{"formula": "LiAgAu2Ti2O6", "sg": "Cmcm", "xc": "DFT-r2SCAN", "G-modulus [GPa]": 47, "Young's modulus [GPa]": 127}
{"formula": "LiAgBeSiS4", "sg": "I-4", "xc": "DFT-r2SCAN", "G-modulus [GPa]": 28, "Young's modulus [GPa]": 73}
{"formula": "SiB4CP4", "sg": "Cm", "xc": "r2SCAN+rVV10", "G-modulus [GPa]": 179, "Young's modulus [GPa]": 403}
{"formula": "CaMg2", "sg": "P63/mmc", "xc": "DFT-r2SCAN", "G-modulus [GPa]": 23, "Young's modulus [GPa]": 55, "lab value": "shear modulus 21.3 GPa (single crystal, Hill average of measured single-crystal elastic constants)"}
{"formula": "Zn10Sn3O13", "sg": "P-3m1", "xc": "DFT-r2SCAN", "G-modulus [GPa]": 26, "Young's modulus [GPa]": 69}
{"formula": "CuTcO4", "sg": "I-4", "xc": "DFT-r2SCAN", "G-modulus [GPa]": 3, "Young's modulus [GPa]": 7}
{"formula": "Li3SbTe3", "sg": "Pna2_1", "xc": "r2SCAN+D4", "G-modulus [GPa]": 9, "Young's modulus [GPa]": 23}
{"formula": "Hf2Os3Al2", "sg": "I4/mmm", "xc": "DFT-r2SCAN", "G-modulus [GPa]": 141, "Young's modulus [GPa]": 351}
{"formula": "Sr3La2Te2O12", "sg": "P2_1/c", "xc": "DFT-r2SCAN", "G-modulus [GPa]": 44, "Young's modulus [GPa]": 114}
{"formula": "LiCuO2", "sg": "C2/c", "xc": "r2SCAN+U", "G-modulus [GPa]": 56, "Young's modulus [GPa]": 138}
{"formula": "TaRh6Zn5", "sg": "Cmmm", "xc": "DFT-r2SCAN", "G-modulus [GPa]": 84, "Young's modulus [GPa]": 222}
{"formula": "Mg6Zn5Ga2Sb2O18F2", "sg": "I-4", "xc": "DFT-r2SCAN", "G-modulus [GPa]": 70, "Young's modulus [GPa]": 182}
{"formula": "ordered Ge0.25Si0.75C", "sg": "P6_3mc", "xc": "r2SCAN+rVV10", "G-modulus [GPa]": 190, "Young's modulus [GPa]": 444}
{"formula": "AgSb2O6", "sg": "C2/m", "xc": "DFT-r2SCAN", "G-modulus [GPa]": 41, "Young's modulus [GPa]": 110}
{"formula": "MnCoPtSn", "sg": "P4/nmm", "xc": "DFT-r2SCAN", "G-modulus [GPa]": 52, "Young's modulus [GPa]": 142}
{"formula": "Ni3Pt2Te", "sg": "P4/nmm", "xc": "DFT-r2SCAN", "G-modulus [GPa]": 37, "Young's modulus [GPa]": 91}
{"formula": "Zn4Se3Cl2", "sg": "P2_1", "xc": "r2SCAN+rVV10", "G-modulus [GPa]": 18, "Young's modulus [GPa]": 47}
{"formula": "Ba4Sr5B6N12", "sg": "P-43m", "xc": "DFT-r2SCAN", "G-modulus [GPa]": 32, "Young's modulus [GPa]": 83}
{"formula": "beta-MoGe2", "sg": "I4/mmm", "xc": "DFT-r2SCAN", "G-modulus [GPa]": 151, "Young's modulus [GPa]": 353}
{"formula": "PbZn8Sn3O16", "sg": "P2", "xc": "r2SCAN+rVV10", "G-modulus [GPa]": 61, "Young's modulus [GPa]": 163}
{"formula": "PtCuAs4", "sg": "P2_1/c", "xc": "DFT-r2SCAN", "G-modulus [GPa]": 58, "Young's modulus [GPa]": 148}
{"formula": "GdSiBO5", "sg": "P2_1/c", "xc": "DFT-r2SCAN", "G-modulus [GPa]": 84, "Young's modulus [GPa]": 213}
{"formula": "ilmenite NaBiO3", "sg": "R-3", "xc": "DFT-r2SCAN", "G-modulus [GPa]": 32, "Young's modulus [GPa]": 82}
{"formula": "ThTaN3", "sg": "R3c", "xc": "DFT-r2SCAN", "G-modulus [GPa]": 84, "Young's modulus [GPa]": 221}